crystal	symmetry	case	theory	remark	result	experiment
Pt8In2Te	P4/mmm	-	LDA	-	density of states within about 0.4 eV of the Fermi energy 0.394 states/eV per atom	-
trigonal AuCoSn2	P3m1	biaxial ε_∥ = +1%, (0001) plane	PET-MAD-S 1.6 (machine-learned potential)	-	mean atomic volume 19.7 Å^3/atom	-
Bi2ScAlO6	P4/mmm	-	PBE	-	hole eff. mass (directional harmonic avg.) 1.453 m_0	-
cubic Ba2ZrTiO6	Fm-3m	uniaxially strained by -0.5% along [110]	AM05	-	m_e* 0.57 m_0	-
tetragonal GeSi3	P-4m2	-	LDA	-	mean atomic volume 20.1 Å^3/atom	-
GeSSe	P-3m1	-	PBE+D3(BJ)	-	cell length a 3.497 Å; unit-cell edge length c 11.73 Å; calculated density 4.910 g/cm3; average nearest-neighbor distance 2.493 Å; shortest Se–X distance (X in the first shell) 2.542 Å; maximum distance from Se to its first-shell neighbors 2.542 Å	GeSSe (β): density 3.6 g/cm³ (after shock compression)
tetragonal Sr2ZrRuO6	I4/m	biaxial ε_∥ = +2.4%, (001) plane	r2SCAN	-	density of states within about 0.2 eV of the Fermi energy 0.262 states/eV per atom; spin polarisation near the Fermi level -100 %; maximum spin magnetic moment on a single atom 1.468 μB; E_strained − E_unstrained 14.01 meV per atom; mean biaxial stress (tension positive) 6.955 GPa	-
spinel ZnCr2O4	-	AFM, alternating (001) planes	HSE03	-	calculated bandgap 4.05 eV	-
RuCuAl2	P4/mmm	-	PBE	-	density of states within about 0.2 eV of the Fermi energy 0.308 states/eV per atom; mean magnitude of the group velocity on the Fermi surface 6.459 10⁵ m/s; Voigt–Reuss–Hill shear modulus 83.04 GPa; modulus of elasticity (Hill average) 211.8 GPa; second-order elastic constant C11 247.0 GPa; second-order elastic constant C12 114.4 GPa	-
hexagonal CrWN2	P-6m2	biaxial ε_∥ = -1%, (0001) plane	LDA	-	density of states within about 0.2 eV of the Fermi energy 0.769 states/eV per atom; mean magnitude of the group velocity on the Fermi surface 3.550 10⁵ m/s; maximum spin magnetic moment on a single atom 0.000 μB	-
tetragonal Pb2SSe	P4mm	-	LDA	-	K_0 55 GPa	-
tetragonal AgHf2Sb3	P-4m2	-	PET-OMat-S (machine-learned potential)	-	second-order elastic constant C44 30.13 GPa	-
monoclinic Ag2PbO2	C2/c	uniaxially strained by -3% along [100]	WC	-	mean atomic volume 17.2 Å^3/atom	unstrained Ag2PbO2 (C2/c): volume 17.34 Å³/atom (diffraction)
TaReMoP3	Amm2	-	optB88-vdW	-	mean atomic volume 15.1 Å^3/atom	-
beta-LiPb	Pm-3m	-	PBEsol	-	K_0 37 GPa	-
tetragonal HfZr4O10	I4/m	+1.5% (100) biaxial strain, out-of-plane dimension fixed	PBE	without LO-TO splitting	maximum zone-center phonon frequency (no LO-TO splitting) 618 cm-1	-